Computed values

Formula & Space group & Theory & Volume [Å^3/atom] & experimental value \\
\hline
L12 Rh$_{3}$V & - & AM05 & 13.3 & volume 13.66 Å³/atom (diffraction) \\
ordered Sn$_{0.25}$Ge$_{1.75}$C & P3m1 & HSE06 hybrid DFT & 15.9 & - \\